{"compound": "BeGeN₂", "space_group": "Pmc2₁, orthorhombic", "method": "HSE06", "volume [Å³/atom]": 9.1}
{"compound": "MnHf₂", "space_group": "Fd-3m, cubic", "method": "r²SCAN", "formation energy [eV/atom]": -0.06}
{"compound": "Li₇O₂BrCl₂", "space_group": "I4/mmm, tetragonal", "system": "neutral Li vacancy defect (v(Li))", "method": "r²SCAN", "change of the net moment by a vacancy [μB]": 1}
{"compound": "Nb5Si3B", "space_group": "P63/mcm", "system": "(11-22) surface", "method": "r²SCAN", "work function [eV]": 4.20}
{"compound": "Zn3Al2Se6", "space_group": "C2", "method": "r²SCAN+rVV10", "formation energy [eV/atom]": -0.90}
{"compound": "TiFe₂Si", "space_group": "Fm-3m, cubic", "method": "r²SCAN+rVV10", "density [g/cm³]": 6.98, "energy above competing phases [meV/atom]": -49, "cohesive energy [eV/atom]": 5.44}
{"compound": "alpha-Tl", "system": "(11-20) slab", "method": "r²SCAN+rVV10", "surface energy [J/m2]": 0.54, "observed": "Tl (phase not stated): mean surface energy = 0.56 J/m² (553 K)"}
{"compound": "AlTaHf₂C₂", "space_group": "P6₃/mmc, hexagonal", "system": "face: (0 0 1)", "method": "r²SCAN", "surface energy of the lowest termination of (001) [J/m²]": 1.95, "work function of the lowest termination of (001) [eV]": 3.89}
{"compound": "PdAuIn2", "space_group": "P-3m1", "method": "r²SCAN", "net magnetic moment [μB/atom]": 0.00}
{"compound": "SnMg₂O₄", "space_group": "P4₁22, tetragonal", "method": "r²SCAN", "density [g/cm³]": 4.76, "energy above competing phases [meV/atom]": -11, "cohesive energy [eV/atom]": 5.09, "observed": "SnMg2O4 (spinel, Fd-3m): density = 4.864 g/cm³ (X-ray density)"}
{"compound": "2H-BaNiO3", "space_group": "P63/mmc", "method": "the study of doping limits (r²SCAN, against HSE06's band edges)", "n-type doping limit below the conduction-band bottom [eV]": -0.23}
{"compound": "In₃Fe", "space_group": "P4₂/mnm, tetragonal", "system": "(101) slab", "method": "r²SCAN+rVV10", "surface energy [J/m2]": 0.94}
{"compound": "Al₈Cu₄Dy", "space_group": "I4/mmm, tetragonal", "system": "interstitial H atom (Hᵢ)", "method": "r²SCAN", "remark": "4f moments left out", "binding energy of one added H atom [eV]": -0.71, "volume that one added H atom takes up [Å³]": 2.3, "change of the cell's net moment with one H atom added [μB]": 0.00}
{"compound": "SnCdAg₂Se₃S", "space_group": "Cm, monoclinic", "method": "r²SCAN+rVV10", "density [g/cm³]": 5.57, "energy above competing phases [meV/atom]": 17, "cohesive energy [eV/atom]": 3.17}
{"compound": "CuPt-ordered Ga₀.₅Al₀.₅As", "method": "r²SCAN+rVV10", "volume [Å³/atom]": 22.6}
{"compound": "LN-type TiZnO₃", "method": "HSE06", "theoretical least direct gap [eV]": 4.64, "observed": "TiZnO3 (R-3): band gap = 3.1 eV"}
{"compound": "Bi₂Au₂Cs", "space_group": "I4/mmm, tetragonal", "method": "r²SCAN+rVV10", "formation energy [eV/atom]": -0.19}
{"compound": "Hf₃CN₂", "space_group": "Immm, orthorhombic", "method": "PBEsol", "shear modulus [GPa]": 189, "Young's modulus [GPa]": 460}
{"compound": "ZnLaCa₂", "space_group": "C2/m, monoclinic", "method": "r²SCAN+rVV10", "volume [Å³/atom]": 33.0}
{"compound": "Ga₂Au₂Sb", "space_group": "P6₃/mmc, hexagonal", "system": "neutral Ga vacancy defect (v(Ga)), at the Ga-rich extreme", "method": "r²SCAN", "formation energy [eV]": 0.58}
{"compound": "V₂ZnO₆", "space_group": "C2/m, monoclinic", "method": "HSE06", "theoretical band gap [eV]": 4.15, "observed": "band gap = 2.09 eV (powder, diffuse reflectance)"}
{"compound": "Ti₃MgLa₄O₁₂", "space_group": "P-1, triclinic", "system": "pH: 7", "method": "a Pourbaix diagram (r²SCAN, with tabulated energies of ions and oxides)", "driving force to decompose in water at pH 7 and 1.23 V [eV per atom]": 0.31, "share of its atoms other than O and H that dissolve or leave as gas at pH 7 and 1.23 V [%]": 62, "volume of the solids with oxygen that it turns into at pH 7 and 1.23 V, over its own": 0.4}
{"compound": "PrSr₇Ba₂₄O₃₂", "space_group": "R3m, rhombohedral", "method": "r²SCAN", "shear modulus [GPa]": 35, "Young's modulus [GPa]": 91}
{"compound": "AlS", "space_group": "R3m, rhombohedral", "method": "r²SCAN", "volume [Å³/atom]": 22.7}
{"compound": "LaNi3Ge2", "space_group": "P63/mmc", "system": "(0001) surface, no spin", "method": "r²SCAN", "surface energy [J/m2]": 1.52}
{"compound": "Ti2PdCu2", "space_group": "Immm", "system": "(110) surface", "method": "the study of adsorption in HSE06+D4 (starting from r²SCAN's structures)", "adsorption energy of H by HSE06+D4 [eV]": -0.99, "adsorption energy of CO by HSE06+D4 [eV]": -2.309, "adsorption energy of H less that of CO by HSE06+D4 [eV]": 1.32}
{"compound": "In2SnTe", "space_group": "I-42d", "system": "elements: In and Te", "method": "r²SCAN+rVV10", "energy of the cheapest swap of In and Te [eV]": 1.82}
{"compound": "VTe2I2", "space_group": "C2/m", "method": "r²SCAN+D4", "net magnetic moment [μB/atom]": 0.00}
{"compound": "MgZnSn2As4", "space_group": "I-4", "method": "r²SCAN", "volume [Å³/atom]": 26.4}
{"compound": "VBiSr₂O₆", "space_group": "Cmc2₁, orthorhombic", "method": "r²SCAN", "formation energy [eV/atom]": -2.68}
{"compound": "KGe₃As₃", "space_group": "Pnma, orthorhombic", "method": "r²SCANh", "theoretical band gap [eV]": 1.73}
{"compound": "GaFeMn₄", "space_group": "Cmmm, orthorhombic", "system": "(100) slab, slab: large", "method": "r²SCAN", "adsorption energy of C by r2SCAN [eV]": 1.05, "adsorption energy of O by r2SCAN [eV]": -1.64, "adsorption energy of C less that of O by r2SCAN [eV]": 2.69}